Formula  Symmetry  Case  Functional  Remark  Result  experimental value
cubic BaTiO3  Pm-3m  +1% uniaxial strain along [111]  r2SCANh  -  calculated band gap Eg 2.79 eV  unstrained BaTiO3 (Pm-3m): band gap 3.41 eV (thermal gap from high-temperature equilibrium conductivity (above 600 C), conductivity minimum vs PO2)
AlMoCo6  P-6m2  +1.6% biaxial strain in the (11-20) plane  r²SCAN  doubtful  net spin moment 0.77 μB per atom  -
Mg2GeSiN4  Pc, no. 7  -  LDA  -  electron effective mass m* 0.32 m_e  -
CoAs3O9  Cc, no. 9  -  PBE+U  -  net spin moment 0.00 μB per atom  -
MgLuIn3Ga3  P-4m2, no. 115  -  PET-OMat-S (machine-learned potential)  -  elastic stiffness coefficient c44 7.12 GPa  -
Pb3Ge3Si4  Imm2, no. 44  -  MACE-MPA-0 (machine-learned potential)  doubtful: it relaxed to a cell whose proportions differ from the given one's by over 8%; without LO-TO splitting  ω_max(Γ) 362 cm^-1  -
ZrGa  Pnma, no. 62  -  LDA  -  cell volume per atom 18.3 Å^3/atom  ZrGa (I41/amd): volume 19.20 Å³/atom (diffraction)
CoZnTe2  P-4m2, no. 115  biaxial ε∥ = -1.5%, (001) plane  GGA-PBEsol  -  εzz (z normal to the (001) plane) 1.884 %  -
Al8AsPSb6  Amm2, no. 38  [001]–[100] shear strain: +3.6%  LDA  -  electron effective mass m* 0.16 m_e  -
YCd2Si2  P-3m1, no. 164  -  PET-OMat-S (machine-learned potential)  -  arithmetic mean of the Voigt and Reuss shear moduli 29.78 GPa; polycrystalline Young's modulus (Hill) 77.59 GPa; elastic stiffness coefficient c11 121.1 GPa; elastic stiffness coefficient c12 42.56 GPa; elastic stiffness coefficient c13 41.09 GPa; elastic stiffness coefficient c33 101.1 GPa  -
Cd5SSe2Te2  R3m, no. 160  -4.5% equibiaxial strain in (0001), other strain components zero  PET-OMat-S (machine-learned potential)  -  elastic strain energy 41.23 meV per atom; ⟨σ∥⟩ (tension positive) -5.124 GPa  -
Al4TeSeS2  P3m1, no. 156  -  PET-OMat-S+D3(BJ) (machine-learned potential)  -  arithmetic mean of the Voigt and Reuss shear moduli 17.59 GPa; polycrystalline Young's modulus (Hill) 44.24 GPa; elastic stiffness coefficient c11 87.59 GPa; elastic stiffness coefficient c12 22.70 GPa; elastic stiffness coefficient c13 11.38 GPa; elastic stiffness coefficient c33 36.31 GPa  -
ordered Sn0.5Si0.5O2  I-4m2, no. 119  -  SevenNet-0 (machine-learned potential)  -  elastic stiffness coefficient c11 269.5 GPa; elastic stiffness coefficient c12 107.8 GPa; elastic stiffness coefficient c13 146.9 GPa; elastic stiffness coefficient c33 246.4 GPa; elastic stiffness coefficient c44 -175.2 GPa  -
In3SbBi2  Pmm2, no. 25  -  GGA-PBEsol  -  longest Sb–neighbour distance in the first coordination sphere 3.032 Å  -
BaCrSb2  I4/mmm, no. 139  +1.2% uniaxial strain parallel to [100]  GGA-PBE  -  calculated band gap Eg 0.00 eV  -
Sb2TaMoO8  I-4  -  RPBE  -  average DOS within approximately ±0.4 eV of the Fermi level 0.186 states/eV per atom; largest atomic spin magnetic moment 0.690 μB  -
tetragonal hafnium(IV) oxide  -  biaxial ε∥ = -2%, (110) plane  GLLB-SC  -  calculated band gap Eg 7.67 eV  unstrained HfO2 (amorphous): band gap 5.7 eV (electron energy loss spectroscopy)
FeS (iron monosulfide)  P4/nmm, no. 129  biaxial ε∥ = +1.6%, (001) plane  LDA  doubtful: differences from other cells or methods may come from unequal k-meshes, smearings or other settings; without LO-TO splitting  ω_max(Γ) 424 cm^-1  -
zinc-blende boron antimonide  -  -  WC  -  hole eff. mass (directional harmonic avg.) 0.202 m_e  -
ordered Ga0.5Al0.5N  P3m1, no. 156  ordered P3m1 structure with 25% unlike-atom pairs  GGA-PBEsol  -  cell volume per atom 10.9 Å^3/atom  -
MoTe2  -  sheet, -1% uniaxial strain in its plane, at right angles to a shortest lattice vector  GGA-PBE  -  in-plane transverse strain 0.405 %  -
tetragonal lead(II) titanate  P4mm, no. 99  biaxial ε∥ = -2.4%, (001) plane  GGA-PBEsol  -  static dielectric constant 37.5  unstrained PbTiO3 (P4mm): static permittivity 200 (ceramic, approximate)
Co2Ag  P-3m1, no. 164  -  GGA-PBE  -  average DOS within approximately ±0.2 eV of the Fermi level 0.685 states/eV per atom; average electron speed at the Fermi level 4.122 10⁵ m/s; spin polarization P close to the Fermi level -54.99 %; largest atomic spin magnetic moment 1.721 μB  -
InGaAsP  Cm, no. 8  -  PET-OMat-S (machine-learned potential)  -  cell volume per atom 25.0 Å^3/atom  -